Q: What does PW91 give for hcp Co (P63/mmc)?
A: The DOS within ~0.2 eV of E_F is 0.833 states/eV per atom, the Fermi-surface average of v_F is 3.803 10⁵ m/s, the spin polarization P close to the Fermi level is -60.76 % and the largest single-site spin moment (m_max) is 1.627 μB.
In experiments on Co (P63/mmc), the ordered moment is 1.71 μB (powder, for Co).